With rSCAN, we obtain for SnSb [P63/mmc, No. 194] (remark: doubtful) an energy relative to the P-6m2 structure of -215.9 meV/atom. Calculations on RuCo2NiSi8 [R3m, No. 160] (uniaxial strain ∥ [1-100]: -1%) with PBE yield a calculated band gap of 0.0 eV. Calculations on rock-salt SnTe [Fm-3m] with PBE yield a volume of 34 Å³ per atom. As measured, it has a volume of 31.11 Å³/atom (diffraction). Calculations on h-BN [P63/mmc] (+3% biaxial strain in the (0001) plane) with GFN1-xTB (tight binding) yield a volume of 10 Å³ per atom. As measured, unstrained BN (P63/mmc) has a volume of 9.04 Å³/atom (diffraction).